formula & space group & system & theory & remark & result & lab value \\
\hline
L12 MgAg3 & Pm-3m & - & EAM (force field) & without LO-TO splitting & top zone-centre optical mode 275 cm-1 & - \\
ordered W0.5Mo0.5O3 & P4/mmm & P = 9 GPa & HSE06@PBE & - & theoretical min. direct gap 1.837 eV & - \\
AgInPt3O8 & R3m & - & MACE-MPA-0+D3(BJ) (machine-learned potential) & - & atomic volume 12.9 Å3/atom & - \\
WZ AlAs & - & in the GaAs lattice & DFT-LDA & - & elastic modulus C33 155.6 GPa; elastic modulus C44 32.00 GPa; Voigt-Reuss-Hill Poisson ratio ν_VRH 0.280; polycrystalline longitudinal sound velocity 5.851 km s⁻¹; transverse elastic wave velocity in the polycrystal 3.236 km s⁻¹; ΘD (elastic) 381.2 K & unstrained AlAs (F-43m): Poisson's ratio = 0.27, longitudinal speed of sound = 5.7 km/s (approximate, derived from GaAs/AlAs superlattice line frequencies with elastic model, along growth axis, Raman folded acoustic phonons); unstrained AlAs (sphalerite, F-43m): Debye temperature = 417 K \\
GaAl5P6 & Pm & - & PET-MAD-S 1.6+D3(BJ) (machine-learned potential) & - & ΔEf -0.69 eV per atom & - \\
ordered Ge0.75Sn0.25S0.5Te0.5 & P4/mmm & P = 2 GPa & r²SCAN & - & lattice parameter a 4.103 Å; c 11.48 Å; D_calc 5.634 g/cc; average nearest-neighbor distance 2.829 Å; shortest Te–neighbor distance in the first coordination shell 2.822 Å; longest center-to-vertex distance in the Te coordination polyhedron 2.919 Å & - \\
GeVCSn & P3m1 & - & PET-OMat-S (machine-learned potential) & - & elastic modulus C44 18.78 GPa; Voigt-Reuss-Hill Poisson ratio ν_VRH 0.397; polycrystalline longitudinal sound velocity 3.865 km s⁻¹; transverse elastic wave velocity in the polycrystal 1.600 km s⁻¹; ΘD (elastic) 203.3 K & - \\
Cd4SeTe3 & R3m & +1% biaxial strain in the (10-10) plane & GGA-PBEsol & doubtful: the gap is so narrow that the bands may be inverted & hole conductivity effective mass (directional harmonic mean) 0.093 m₀ & - \\
Ti4MoN5 & P-6m2 & in the W4MoN5 lattice & DFT-LDA & - & theoretical E_gap 0.00 eV & - \\
ordered Mg0.5Zn0.5O & P3m1 & - & GGA-PBEsol & - & energy relative to the ordered P-3m1 structure -1.685 meV atom⁻¹ & - \\
CaCu2O2 & I4_1/amd & -1.6% axial strain in the [110] direction & DFT-LDA & - & strain energy 0.694 meV atom⁻¹; uniaxial stress σ (positive in tension) -1.155 GPa & - \\
W2MoTe6 & - & nanosheet & DFT-LDA & - & valence band maximum below the vacuum level 5.02 eV & - \\
BaSnO2 & P4/nmm & - & vdW-DF-C09 & - & ΔEf -1.95 eV per atom & - \\
GaAlCO & P3m1 & P = 10 GPa & GGA-PBEsol & - & atomic volume 11.3 Å3/atom & - \\
Ti4AlN3 & P63/mmc & - & GGA-PBEsol & - & atomic volume 11.1 Å3/atom & volume = 11.33 Å³/atom (diffraction) \\
MnTiCl6 & - & nanosheet, biaxial strain ε∥ = +2.4% & r²SCAN & - & valence band maximum below the vacuum level 6.88 eV & - \\
Cr2Nb2C3Si & P3m1 & - & PET-OMat-S (machine-learned potential) & - & minimum optical phonon frequency ω_min at the Γ point (imaginary modes negative) 63.92 cm-1 & - \\
ordered In0.5Ga0.5P0.5Sb0.5 & Pmm2 & (100) biaxial strain, ε = -2.4% & SevenNet-0 (machine-learned potential) & - & strain energy 7.639 meV atom⁻¹; ⟨σ∥⟩ (tension positive) -1.844 GPa & - \\
Co2Ni2Al3 & R-3m & (0001) biaxial strain, ε = +2.4% & PET-OMat-S (machine-learned potential) & - & strain energy 11.79 meV atom⁻¹; ⟨σ∥⟩ (tension positive) 6.018 GPa & - \\
GeSSe & P3m1 & - & PBE+D3 & - & GH 21.81 GPa; Young's modulus (Voigt–Reuss–Hill average) 54.70 GPa; elastic modulus C11 130.5 GPa; elastic modulus C12 36.96 GPa; elastic modulus C13 13.85 GPa; elastic modulus C33 30.70 GPa & - \\
Rb2NiTe2 & Immm & - & AM05 & - & atomic volume 33.5 Å3/atom & - \\
hcp Y & P63/mmc & -1.5% uniaxial strain along [11-20] & DFT-LDA & - & minimum optical phonon frequency ω_min at the Γ point (imaginary modes negative) 83.86 cm-1 & - \\
In2BiBr & Imm2 & - & GGA-PBEsol & - & theoretical E_gap 0.00 eV & - \\
Au4CuAgSn6 & P3m1 & - & GGA-PBEsol & - & ΔEf -0.16 eV per atom & - \\
CdSnSeTe & R3m & - & SCAN & - & mean density of states in a window of roughly ±0.2 eV centred on EF 0.135 states/eV per atom & - \\
face-centered cubic Cu & - & - & GGA-PBE & - & mean density of states in a window of roughly ±0.2 eV centred on EF 0.291 states/eV per atom; average electron speed at the Fermi level 11.02 10⁵ m/s & - \\
SrCaHfNbO6 & I-4 & - & GGA-PBEsol & - & D_calc 6.419 g/cc; average nearest-neighbor distance 2.124 Å; lattice parameter a 5.607 Å; c 8.147 Å; average distance from the Nb site to its 6 nearest neighbors 2.016 Å & - \\
ordered Mg0.2Zn0.8O & R3m & - & MACE-MPA-0+D3(BJ) (machine-learned potential) & - & minimum optical phonon frequency ω_min at the Γ point (imaginary modes negative) 57.44 cm-1 & - \\
Pb2SbNbO6 & Amm2 & (001) biaxial strain, ε = +0.8% & GGA-PBEsol & - & atomic volume 15.7 Å3/atom & - \\
ordered RuGe0.25Si0.75 & R3 & - & GGA-PBEsol & - & theoretical min. direct gap 0.301 eV & - \\
ReMn5Pt2 & P4/mmm & - & SevenNet-l3i5 (machine-learned potential) & doubtful: it relaxed to a cell whose proportions differ from the given one's by over 8%; without LO-TO splitting & top zone-centre optical mode 210 cm-1 & - \\
TiAl & P4/nmm & - & GGA-PBEsol & without LO-TO splitting & top zone-centre optical mode 280 cm-1 & - \\